Calculated properties

* orthorhombic TaW₂N₃ (space group Amm2), +3% isotropic strain within the (100) plane: DFT (PBEsol) average DOS within approximately ±0.2 eV of the Fermi level 0.484 states/eV per atom, strain energy E_s 39.27 meV atom⁻¹, mean in-plane normal stress in the tension-positive convention 19.16 GPa
* LiI (space group Fm-3m), -3% biaxial strain in the (001) plane, other dimensions held: GLLB-SC calculated direct gap E_g,dir 7.371 eV [experiment: unstrained LiI (Fm-3m): band gap 5.9 eV]
* monoclinic GaAlO₃ (space group Cm), +0.75% isotropic strain within the (001) plane: PBE0@PBE calculated band gap E_g 5.65 eV [experiment: GaAlO3 (alloy, R-3c): band gap 6.45 eV (film, XPS energy-loss onset)]
* cubic Ag₃NO₄ (space group P4̄3n): DFT (PBE) calculated band gap E_g 0.00 eV
* orthorhombic CoCu₄In (space group Cmc2₁): DFT (PBE) cell volume per atom 13.6 Å³/atom
* rhombohedral GaAl₃O₆ (space group R3̄), ordered, space group R3̄, 50% unlike pairs: SevenNet-0+D3(BJ) (machine-learned potential) cell volume per atom 8.9 Å³/atom
* PdRuCo8 (space group P2/m), -3% biaxial strain in the (010) plane, other dimensions held: DFT (PBEsol) (remark: doubtful) strain energy E_s 35.70 meV atom⁻¹
* tetragonal AlCu (space group P4/mmm), lattice fixed to that of CuNi: WC calculated band gap E_g 0.00 eV [experiment: unstrained AlCu (body-centered orthorhombic): band gap 0 eV (metallic, no gap)]
* rhombohedral Mg₂CdZn₂O₅ (space group R3m): PW91 formation enthalpy -1.86 eV atom⁻¹
* CuAu-type InGaAs₂: DFT (PBEsol) cell volume per atom 25.4 Å³/atom
* perovskite BaSnO₃, initial symmetry R3m: DFT (PBEsol) (remark: without LO-TO splitting) highest-frequency Γ mode without LO–TO splitting 605 cm-1 [experiment: highest zone-centre phonon 723 cm⁻¹ (cubic perovskite, single crystal, LO3 mode, flux-grown, far-IR spectroscopy)]
* Zn2SeTe (space group R3m), -3% biaxial strain in the (0001) plane: DFT (PBEsol) cell volume per atom 24.0 Å³/atom
* monoclinic ZnSnO₃ (space group C2/m), uniaxial strain ε = +3.6% along [010]: PBE0@PBE calculated direct gap E_g,dir 3.164 eV [experiment: unstrained ZnSnO3 (R-3): band gap 3.7 eV (powder, optical absorption)]
* orthorhombic MnFePtPd (space group Pmmm), lattice fixed to that of MnFePtNi: DFT (PBE) magnetic moment 1.68 Bohr magnetons per atom
* MgAgCu (space group Imma), -1% uniaxial strain along [010]: EAM (force field) strain energy E_s 0.426 meV atom⁻¹, uniaxial stress (tension positive) -0.792 GPa
* cubic AgAl₃ (space group Pm3̄m): DFT (PBEsol) calculated band gap E_g 0.00 eV
* trigonal GaAlN₂ (space group P3m1): HSE06 hybrid DFT calculated band gap E_g 4.13 eV
* hexagonal InGaS₂ (space group P6₃mc), +3% isotropic strain within the (0001) plane: DFT-LDA direction-averaged hole mass m_h (harmonic mean) 0.193 m0
* rhombohedral IrNiSi₄ (space group R3̄m): DFT (PBE) average DOS within approximately ±0.4 eV of the Fermi level 0.247 states/eV per atom
* rhombohedral Sb₂Te₃ (space group R3̄m), external pressure of 6 GPa: CHGNet 0.3.0+D3(BJ) (machine-learned potential) (remark: doubtful: it relaxed to a cell whose proportions differ from the given one's by over 8%) cell volume per atom 28.4 Å³/atom [experiment: Sb2Te3 (R-3m) at ambient pressure: volume 31.24 Å³/atom (diffraction)]
* orthorhombic RuCo₆ (space group Cmcm): DFT (PBE) average DOS within approximately ±0.4 eV of the Fermi level 1.415 states/eV per atom, spin polarization around the Fermi energy -27.42 %, maximum spin magnetic moment on a single atom 1.675 Bohr magnetons
* SnGeO4 (space group P321), at 2 GPa: DFT (PBEsol) cell volume per atom 19.3 Å³/atom
* hexagonal MnTe (space group P6₃/mmc), (0001)-plane biaxial strain: +3.6%, cell clamped out of plane: MACE-MPA-0 (machine-learned potential) strain energy E_s 19.86 meV atom⁻¹, mean in-plane normal stress in the tension-positive convention 3.530 GPa
* rhombohedral InGa₂AlO₆ (space group R3), -1% isotropic strain within the (0001) plane: rSCAN calculated band gap E_g 3.18 eV
* trigonal Na₂PO₈I (space group P3): SevenNet-0 (machine-learned potential) formation enthalpy -1.10 eV atom⁻¹
* cubic Ti (space group Fm3̄m), +3% isotropic strain within the (110) plane: EAM (force field) strain energy E_s 20.48 meV atom⁻¹, mean in-plane normal stress in the tension-positive convention 6.060 GPa
* orthorhombic NaLiCl₂ (space group Amm2): PBE+D4 (remark: doubtful) direction-averaged hole mass m_h (harmonic mean) 1.651 m0
* FeCoSeTe, freestanding sheet: DFT (PBE) (remark: doubtful) formation enthalpy -0.18 eV atom⁻¹
* tetragonal TaW₂ (space group I4/mmm): DFT (PBEsol) product of resistivity and electron mean free path in the ab plane 9.190 10⁻¹⁶ Ω m², ρλ along the c-axis 10.37 10⁻¹⁶ Ω m²
* rhombohedral Li₇TaO₆ (space group R3): MACE-MPA-0 (machine-learned potential) cell volume per atom 9.6 Å³/atom
* RbAgSe (space group F-43m): r2SCAN meta-GGA cell volume per atom 31.3 Å³/atom
* LaYS3 (space group P3m1), -0.5% uniaxial strain along [11-20]: HSE06@PBE calculated band gap E_g 3.13 eV [experiment: unstrained LaYS3 (P21/m): band gap 2.0 eV (at an unstated temperature)]